DFT results

r2SCAN meta-GGA gives the point defect Pb_In (14-fold site) in SrSc2In3 [P4/mmm, tetragonal] (on 1 of 12 sublattice sites) a length of lattice vector a of 3.698 Å, a unit cell dimension c of 11.29 Å, a mean distance between the dopant and its 14 nearest neighbours of 3.327 Å and a per-atom volume change ΔV/V0 of 0.649 %.

DFT-LDA gives a neutral Te-on-Zn antisite (next to 4 Te) in Zn2SeTe [Pmm2] (24-atom cell) a M_tot per cell of 0.002 μB and a largest local magnetic moment (spin contribution) of 0.000 μB.

r2SCAN meta-GGA gives the (11-20) face of MgScS2 [R-3m, rhombohedral] (10.8 Å slab) an electronic DOS in a window of about ±0.2 eV centered on the Fermi energy of 0.620 states/eV per atom.

TASK predicts that the point defect O_i^{0} in Ca4CuGa [I422, tetragonal] (24-atom supercell) has an electronic DOS in a window of about ±0.4 eV centered on the Fermi energy of 0.676 states/eV per atom.

rVV10 gives the point defect Mn_Sn in SnSb2Te4 [R-3m, rhombohedral] (on 1 of 4 sublattice sites) an energy of substitution of 0.80 eV.

DFT (PBEsol) predicts that a (110)-oriented film of LaAu2 (approximately 8 Å thick, with Pt on the outermost Au sites) has an E_vac − EF of 3.60 eV.

DFT-LDA predicts that the point defect O_N (site 3 of 3) in In4AlN5 [I-4m2, tetragonal] (on 1 of 25 sublattice sites) (remark: doubtful: it includes the strain energy of another functional's geometry) has an energy of substitution of -2.02 eV.

HSE06 hybrid DFT predicts that the (100) face of tetragonal Ba2YTaO6 (8.9 Å slab) has a theoretical smallest direct gap of 4.829 eV. When bulk Ba2YTaO6 (Fm-3m) is measured, the band gap is 4.6 eV (powder, diffuse reflectance).